Computed values

We ran G0W0 from r²SCAN on KSbSe₂ (P1̄) (r2SCAN+rVV10 optimized structure) and found that its theoretical smallest direct gap is 2.49 eV.

Experimentally, Rb2ZrF6 (P-3m1) has a = 6.16, c = 4.82 Å (X-ray diffraction). When Rb₂ZrF₆ (rubidium zirconium fluoride) (P3̄m1) is calculated with HSE06+D3, the lattice constant a is 6.098 Å and the unit cell dimension c is 4.749 Å.

We ran BEEF-vdW on IrO2 (P42/mnm) and found that its local spin moment on Ir is 0.00 μ_B.

In the lab, Cd3P2 (P42/nmc) shows a = 8.763, c = 12.3 Å. We ran r²SCAN+rVV10 on alpha-Cd3P2 (P42/nmc) and found that its lattice constant a is 8.747 Å and its unit cell dimension c is 12.270 Å.

When YSAG (Y₃Sc₂Al₃O₁₂) is calculated with vdW-DF3-opt2, the ΔH_f is -3.64 eV/atom.

We ran vdW-DF2 on PbAlO(BO₃) (Pnma) and found that its bulk modulus B is 74 GPa.

When KAg₂SbS₄ (I4̄2m) is calculated with SCAN, the ΔH_f is -0.46 eV/atom.

When the Pd-Al compound Pd₂Al (Pnma) is calculated with r²SCAN+rVV10, the atomic volume is 14.2 Å3/atom.

As measured, CoSb3 (Im-3) has a shear modulus of 61 GPa (skutterudite, 298 K, 99% dense), a Young's modulus of 136 GPa (skutterudite, 298 K, 99% dense) and a Poisson's ratio of 0.2 (skutterudite, 298 K, 99% dense). When CoSb3 (Im-3) is calculated with BEEF-vdW, the shear modulus (isotropic average) is 54.4 GPa, the Young's modulus of a randomly oriented polycrystal is 132 GPa, the aggregate Poisson's ratio is 0.213, the elastic constant C11 is 167 GPa, the elastic constant C12 is 31.5 GPa and the elastic constant C13 is 31.5 GPa.

When In0.5Al0.5P (zincblende random alloy, F-43m) is measured, the smallest direct gap is 2.6 eV (film, low-temperature optical absorption). We ran QSGW on InAlP2 (I-42d) (on the r2SCAN structure) and found that its theoretical band gap is 2.80 eV.

We ran r²SCANh on Bi₂Hg₃S₂Cl₈ (C2/m) and found that its ΔH_f is -0.89 eV/atom.

When Heusler Ru2HfSn (Fm-3m) is calculated with LAK, the ΔH_f is -0.68 eV/atom.

When PbS (Fm-3m) is measured, the C44 is 25 GPa (single crystal). We ran MS2 on rock-salt PbS and found that its elastic constant C33 is 144 GPa, its elastic constant C44 is 19.4 GPa and its elastic constant C66 is 19.4 GPa.

When OsTe2 (Pa-3) is calculated with r²SCAN+rVV10, the ΔH_f is -0.15 eV/atom.

Experiment gives RbCl (Fm-3m) a band gap of 8.5 eV (rock salt, mostly low-temperature values). When rock-salt RbCl (Fm-3m) (on the r2SCAN+rVV10 structure) is calculated with HSE06 with spin-orbit coupling, the theoretical band gap is 6.30 eV.

We ran PBE+U on scheelite-type SrWO₄ and found that its atomic volume is 15.2 Å3/atom.

In experiments on Ag5IO6 (R-3c), the band gap is 1.4 eV (optical). When Ag5IO6 (R-3c) (on the r2SCAN structure) is calculated with r²SCAN with spin-orbit coupling, the theoretical band gap is 0.31 eV.

When TmNi₂B₂C (I4/mmm) is calculated with optB88-vdW, the atomic volume is 10.7 Å3/atom.

When Eu3In2P4 (Pnnm) is calculated with PBE+D3, the net magnetic moment μ is 2.32 Bohr magnetons per atom.

As measured, NaBr (Fm-3m) has a band gap of 7.5 eV (rock-salt, approximate). When rock-salt NaBr (Fm-3m) is calculated with MS2, the theoretical smallest direct gap is 4.99 eV.

Experiment gives NiO (Fm-3m) an electronic permittivity of 5.25 (at room temperature, by infrared reflectivity, on a single crystal). When NiO (Fm-3m) (on the r2SCAN+U structure) is calculated with r²SCAN+U with independent particles and r²SCAN+U's gap, the ion-clamped dielectric constant is 5.34.

In the lab, Li2B4O7 (I41cd) shows a = 9.47 Å. When Li2B4O7 (I41cd) is calculated with DFT-PBEsol, the lattice constant a is 9.468 Å and the unit cell dimension c is 10.551 Å.

As measured, ScNi2 (Fd-3m) has a volume of 13.72 Å³/atom (diffraction). We ran rVV10 on ScNi2 (Fd-3m) and found that its atomic volume is 13.9 Å3/atom.

We ran DD-r²SCANH with spin-orbit coupling on Ba₂B₆O₉(OH)₄ (P2₁) (single point on the r2SCAN geometry) and found that its theoretical band gap is 9.37 eV.